Calculated properties

Y4InN5 in R-3m
functional: DFT-PBEsol
remark: without LO-TO splitting
highest phonon wavenumber at q = 0 (without LO–TO splitting): 562 1/cm

LiNa7O4 in C2/m
functional: MACE-MPA-0 (machine-learned potential)
remark: without LO-TO splitting
highest phonon wavenumber at q = 0 (without LO–TO splitting): 754 1/cm

InLiH2F2 in R3m
functional: SevenNet-l3i5+D3(BJ) (machine-learned potential)
remark: without LO-TO splitting
highest phonon wavenumber at q = 0 (without LO–TO splitting): 1865 1/cm

ScAlO3 in R32
functional: MACE-MPA-0+D3(BJ) (machine-learned potential)
remark: without LO-TO splitting
highest phonon wavenumber at q = 0 (without LO–TO splitting): 673 1/cm

tetragonal FeSi2
functional: PET-OMat-S (machine-learned potential)
remark: without LO-TO splitting
highest phonon wavenumber at q = 0 (without LO–TO splitting): 533 1/cm

Li2WO4 in Fd-3m
functional: DFT-PBEsol
remark: without LO-TO splitting
highest phonon wavenumber at q = 0 (without LO–TO splitting): 927 1/cm

WS2, 2D sheet, +4.5% uniaxial strain along a shortest lattice vector, other dimensions held
functional: MACE-MPA-0 (machine-learned potential)
remark: without LO-TO splitting
highest phonon wavenumber at q = 0 (without LO–TO splitting): 407 1/cm

MgSnS2 in P4mm
functional: rev-vdW-DF2
remark: without LO-TO splitting
highest phonon wavenumber at q = 0 (without LO–TO splitting): 366 1/cm

BeS2 in Cccm, +4.5% biaxial strain in the (001) plane, other dimensions held
functional: DFT-PBEsol
remark: without LO-TO splitting
highest phonon wavenumber at q = 0 (without LO–TO splitting): 700 1/cm

ZnO in F-43m, -4.5% biaxial strain in the (110) plane
functional: DFT-PBEsol
remark: without LO-TO splitting
highest phonon wavenumber at q = 0 (without LO–TO splitting): 438 1/cm
expt.: ZnO (P63mc): highest zone-centre phonon 552 cm⁻¹ (the silent B1 mode, at 10 K, by inelastic neutron scattering, on a single crystal)

AlYO3 in P3m1
functional: PET-OMAD-S+D3(BJ) (machine-learned potential)
remark: without LO-TO splitting
highest phonon wavenumber at q = 0 (without LO–TO splitting): 718 1/cm

MgGeN2 in P3m1, -1.5% biaxial strain in the (0001) plane
functional: PBE+D3(BJ)
remark: without LO-TO splitting
highest phonon wavenumber at q = 0 (without LO–TO splitting): 825 1/cm